CaBi2Se4 [R-3m] was studied in HSE06, where its calculated least direct gap equals 1.31 eV.
Within r²SCAN+rVV10, Mg2HgCdTe4 [I-42m] is found to have a calculated least direct gap of 1.45 eV.
Within HSE06, InSiS3 [R-3] is found to have a calculated least direct gap of 2.86 eV and a calculated band gap with spin-orbit coupling of 2.26 eV.
BaSe3 [P-421m] was studied in HSE06, where its calculated least direct gap equals 1.99 eV and its calculated band gap with spin-orbit coupling equals 1.84 eV. Experiment gives it a smallest direct gap of 1.7 eV (powder, optical absorption edge) and a band gap of 1.6 eV (powder, optical absorption edge).
LiZnPS4 [I-4] was studied in HSE06, where its calculated least direct gap equals 4.26 eV.
ScInS3 [I41/amd] was studied in HSEsol, where its calculated least direct gap equals 2.40 eV, its density equals 3.74 g/cm³ and its energy above competing phases equals 31 meV/atom.
ordered Sn0.5Ge0.5O2 [Cmmm] was studied in HSE06, where its calculated least direct gap equals 3.06 eV, its density equals 6.66 g/cm³ and its energy above competing phases equals 51 meV/atom.
Mg2CdZnS4 [Pmn21] was studied in HSE06, where its calculated least direct gap equals 3.59 eV.
Zr2(AsO4)2(SO4) [Pc] was studied in HSE06, where its calculated least direct gap equals 6.39 eV.
Within HSE06, Ca3Mo2O9 [C2/c] is found to have a calculated least direct gap of 4.08 eV, a calculated band gap with spin-orbit coupling of 4.01 eV, a density of 4.49 g/cm³ and an energy above competing phases of 98 meV/atom.
Within HSE06, Tl2Ag2SnTe4 [Fmm2] is found to have a calculated least direct gap of 1.12 eV.
orthorhombic Y2W3O12 [Pbcn] was studied in HSE06, where its calculated least direct gap equals 6.27 eV, its density equals 4.24 g/cm³ and its energy above competing phases equals -62 meV/atom. Experiment gives it a density of 4.4 g/cm³.